First-principles data

[hybrid DFT (HSE06)] aluminum nitride, under 8 GPa: calculated direct gap Eg,dir = 5.904 eV [experiment: AlN (hexagonal, P63mc) at ambient pressure: band gap = 5.9 eV (293 K)]
[DFT-LDA] KLiSe (P4/nmm, #129): calculated direct gap Eg,dir = 2.427 eV
[r²SCAN+rVV10] fluorite cadmium fluoride (Fm3̄m, #225), -3% [001] uniaxial strain, lateral dimensions fixed: calculated direct gap Eg,dir = 4.216 eV [experiment: unstrained CdF2 (Fm-3m): smallest direct gap = 8.4 eV]
[rVV10] Ba₂CuO₂Cl (R3̄m, #166), +0.5% strain applied along the [0001] axis: calculated direct gap Eg,dir = 2.256 eV